Compound  Symmetry  Case  Theory  Remark  Volume [Å^3/atom]  lab value
V4NiGaC2  P-6m2  -  mBEEF  -  11  -
ordered In0.5Al0.5As0.5Sb0.5  P21/m  -  DFT-r2SCAN  -  24  -
C4H12F4O2Te2Sn2  P-1  -  rVV10  -  13  -
SiSe2  Ibam  +1.5% uniaxial strain parallel to [100]  rev-vdW-DF2  doubtful: it relaxed to a cell whose proportions differ from the given one's by over 8%  28  unstrained SiSe2 (Ibam): volume 28.28 Å³/atom (diffraction)
MgLa2CrO6  R-3  -  revTPSS  -  12  -
CuAs2O6  P-1  -0.8% uniaxial strain parallel to [010]  r²SCAN+D3(BJ)  -  13  -
Ca2Cu2ZnO2S2  I4/mmm  (100) in-plane biaxial strain of -3%  SevenNet-l3i5+D3(BJ) (machine-learned potential)  -  14  -
CaCuOS  P4/nmm  -  DFT-PBEsol  -  18  -
Si2HCl5  P21/c  +2.4% uniaxial strain parallel to [001]  rVV10  -  26  -
CoNi3Sn2  P-3m1  -2.4% biaxial strain in the (0001) plane  DFT-PBEsol  -  13  -
Ca3TiAl2O9  P-3m1  -  DFT-r2SCAN  -  11  -
BaIr2Tl5  Immm  at p = 3 GPa  PET-MAD-S 1.6 (machine-learned potential)  -  25  -
ScNi2Pt2Au  Imm2  +2.4% biaxial strain in the (001) plane  r²SCAN+rVV10  -  15  -
CaYLi2Sn2  P-3m1  -  PET-OMat-S (machine-learned potential)  -  25  -
LuFeSi  P4/nmm  -  DFT-PBEsol  -  16  -
ferroelectric perovskite CdTiO3  Pna21  (010) in-plane biaxial strain of -0.75%  PET-OMat-S (machine-learned potential)  -  11  unstrained CdTiO3 (Pna21): volume 11.03 Å³/atom (diffraction)